Formula & Space group & Case & experiment & Functional & Remark & Result \\
\hline
CaAl₂O(BO₃)₂ & R3̄c, no. 167 & - & - & r2SCAN & - & shear modulus 40 GPa; Young's modulus 106 GPa \\
TbCuZn₂ & Cmcm, no. 63 & - & - & r2SCAN & - & formation energy -0.36 eV/atom \\
Cs₄Na₃CaAu₈ & Pm, no. 6 & - & - & r2SCAN & - & bulk modulus 23 GPa \\
YNiIn₂ (041) surface & Cmcm, no. 63 & spin polarization neglected & - & r2SCAN & - & work function 3.79 eV \\
palladium acetate (101) surface & P2₁/m, no. 11 & - & - & r2SCAN+rVV10 & - & surface energy 0.13 J/m2 \\
skippenite (Bi2TeSe2) & R-3m & - & Bi2TeSe2 (alloy, R-3m): band gap 0.25 eV (ARPES at 10-80 K) & HSE06 & - & computed least direct gap 1.01 eV; computed band gap with spin-orbit coupling 0.12 eV \\
Hf₂CN & R3̄m, no. 166 & - & - & RPA on RPBE's orbitals, for r2SCAN+rVV10's lowest face & - & surface energy by the RPA 1.98 J/m² \\
SiS2 & P21/c & - & SiS2 (Ibam): formation enthalpy -250.6 kJ/mol (298 K) & rev-vdW-DF2 & - & formation energy -0.67 eV/atom \\
2H-barium nickelate & - & - & - & r2SCAN+U & - & formation energy -1.88 eV/atom \\
Be35MoSe36 & Cm & - & - & r2SCAN & - & shear modulus 38 GPa; Young's modulus 94 GPa \\
La3Ni2B2N3 & I4/mmm & (110) surface, no spin & - & r2SCAN & - & work function 2.51 eV \\
ZrBi (010) surface & Cmcm, no. 63 & - & - & r2SCAN & on (010), next to Zr & barrier to splitting adsorbed NH3 in r2SCAN 0.66 eV; energy of NH3's fragments side by side in r2SCAN -2.75 eV; transition-state energy for splitting NH3 in r2SCAN -0.614 eV \\
chalcopyrite BeSiAs2 & I-42d & - & - & r2SCAN+rVV10 & - & density 4.13 g/cm³; energy above competing phases -118 meV/atom; cohesive energy 4.00 eV/atom \\
tin(II) thiocyanate & P1̄, no. 2 & - & - & r2SCAN+rVV10 & - & formation energy 0.12 eV/atom \\
GaAl2N3 & Cmc21 & - & GaAl2N3 (alloy, P63mc): band gap 4.87 eV (film, optical transmittance and reflectance) & HSE06 & - & computed least direct gap 4.80 eV; density 4.29 g/cm³; energy above competing phases 2 meV/atom \\
Nb₂MoO₈ & P1, no. 1 & - & - & r2SCAN+rVV10 & - & net magnetic moment 0.00 μB/atom \\
Ge₂SiSe₆ (110) surface & I4̄2d, no. 122 & - & - & r2SCAN+rVV10 & - & surface energy 0.59 J/m2 \\
Ta3Ru5B2 & P4/mbm & - & - & r2SCAN & - & volume 13.2 Å³/atom \\
SrBi₂O₄ & C2/m, no. 12 & - & - & r2SCAN+rVV10 & - & exfoliation energy 22.3 meV/Å² \\
γ-pentaniobium trisilicide & - & Bᵢ & - & r2SCAN & - & binding energy of one added B atom 2.80 eV; volume that one added B atom takes up 2.4 Å³; change of the cell's net moment with one B atom added 0.00 μB \\
Ag₄AuZn₄ (301) surface & I4/mmm, no. 139 & - & - & r2SCAN & on (301), O next to Zn, H to Ag, Au and Zn & energy of H2O's fragments side by side in r2SCAN -0.11 eV \\
NiSi2 & Fm-3m & - & - & r2SCAN with the RPA's correction & - & mean energy of a set of vacancies with the RPA's correction 0.65 eV \\
Rh3Cu2Sb & P-3m1 & (10-11) surface & - & r2SCAN+rVV10 & - & work function 4.69 eV \\
Pd₄Ag (011̄2) surface & R3̄m, no. 166 & - & - & r2SCAN & - & surface energy 1.52 J/m2 \\